Simulation summary

DFT-PBEsol predicts that rock-salt ScN [Fm-3m] (+1.6% biaxial strain in the (001) plane) (remark: without LO-TO splitting) has a top optical phonon of 335 cm⁻¹. In the lab, ScN (Fm-3m) shows a highest zone-centre phonon of 340.7 cm⁻¹ (film, spectroscopic ellipsometry).
SevenNet-l3i5 (machine-learned potential) predicts that In2Al5P7 [#119] has a lowest optical phonon at the zone centre (negative if imaginary) of 55.14 cm⁻¹.
DFT-PBEsol predicts that InGaS2 [#23] has a volume of 22.0 Å³ per atom.
PBE+D3(BJ) predicts that CsRbCl2 [#123] has a mean electron mass of 0.37 electron masses.
PBE+D3(BJ) gives Sb2SeTe2 [#12] a volume of 29.2 Å³ per atom. As measured, Sb2SeTe2 (R-3m) has a volume of 30.32 Å³/atom (302 K, diffraction).
DFT-r2SCAN predicts that Lu2Cr2O7 [#141] has a largest spin moment on one atom of 2.100 μB.
DFT-PBE gives WFeB8 [#12] a density of 6.754 g/cm³, a mean distance to the nearest neighbour of 1.812 Å, a lattice constant a of 7.387 Å, a lattice constant b of 3.012 Å, a lattice constant c of 7.288 Å and a β of the conventional cell of 98.48 °.
PET-OMat-S (machine-learned potential) gives Hf2ZrTi2O10 [R3m] (remark: without LO-TO splitting) a top optical phonon of 641 cm⁻¹.
DFT-PBE predicts that PdNiSi2 [#99] has a volume of 13.2 Å³ per atom.
DFT-PBEsol gives Ag2TaNbO6 [#146] (at the lattice parameters of Na2TaNbO6) a calculated smallest direct gap of 1.719 eV.
DFT-PBE gives Cr2SiO4 (chromium(II) orthosilicate) [#70] (-1.5% strain applied along the [001] axis) a calculated smallest direct gap of 1.729 eV.
PET-OMat-S (machine-learned potential) predicts that W2Ni [#225] has an elastic constant C11 of 258.4 GPa, an elastic constant C12 of 217.5 GPa and an elastic constant C44 of -32.16 GPa.
MACE-MPA-0 (machine-learned potential) gives Ti2ZrN3 [#164] a volume of 10.4 Å³ per atom.
DFT-PBEsol gives BAl3As4 [#38] ((100)-plane biaxial strain: -1.5%) a lattice constant a of 3.885 Å, a lattice constant b of 7.632 Å, a lattice constant c of 10.85 Å, a density of 4.043 g/cm³, a mean distance to the nearest neighbour of 2.260 Å and a shortest distance from B to its first shell of neighbours of 2.118 Å.
DFT-PBE predicts that TiV3O8 [#44] (remark: doubtful: the cells may differ in a second way, such as a distortion that only some of them made, so their differences needn't come from the stated change) has an energy of formation of -2.53 eV per atom.
PET-OMat-S (machine-learned potential) predicts that IrRuGeSi [#31] (remark: without LO-TO splitting) has a top optical phonon of 384 cm⁻¹.
WC gives rock salt strontium selenide [#225] (biaxially strained by +3% in the (001) plane, cell otherwise fixed) (remark: doubtful) a mean electron mass of 0.40 electron masses.
PBE+D3(BJ) predicts that Mg4H2O5 [P-3m1] (+1% uniaxial strain along [1-100]) has an energy relative to the unstrained cell of 0.612 meV/atom and a uniaxial stress, positive in tension of 2.319 GPa.
DFT-PBE predicts that ScGaAl2N4 [#111] (biaxially strained by +1.6% in the (001) plane, cell otherwise fixed) has an energy relative to the unstrained cell of 6.557 meV/atom and a mean in-plane stress, positive in tension of 5.571 GPa.
PET-OMat-S (machine-learned potential) predicts that TiNb3Ru8Al4 [#166] has a bulk modulus of 219 GPa.
PET-OMat-S (machine-learned potential) predicts that AlN (aluminum nitride) has a shear modulus (Hill average) of 123.0 GPa, a Young's modulus (Hill average) of 303.3 GPa, an elastic constant C11 of 375.3 GPa, an elastic constant C12 of 124.7 GPa, an elastic constant C13 of 85.63 GPa and an elastic constant C33 of 363.4 GPa. In the lab, AlN (P63mc) shows a shear modulus of 131 GPa (ceramic, average over several tests, plate impact tests), a Young's modulus of 300 GPa (technical ceramic, density 3.0 g/cm3), a C11 of 390 GPa (wurtzite), a C12 of 149 GPa, a C13 of 99 GPa (wurtzite, 298 K) and a C33 of 395 GPa (wurtzite).
revPBE predicts that PbCdS2 [#160] has a mean electron mass of 0.74 electron masses.
DFT-PBE gives Na2CuNbO4 [P-6m2] an energy of formation of -1.65 eV per atom.
PET-OMAD-S (machine-learned potential) predicts that Sn2Pb3CGe4 [#44] has a shear modulus (Hill average) of 21.32 GPa, a Young's modulus (Hill average) of 56.03 GPa, a Poisson's ratio (Hill average) of 0.314, a longitudinal speed of sound in a polycrystal of 3.341 km/s, a transverse speed of sound in a polycrystal of 1.739 km/s and an elastic Debye temperature of 192.2 K.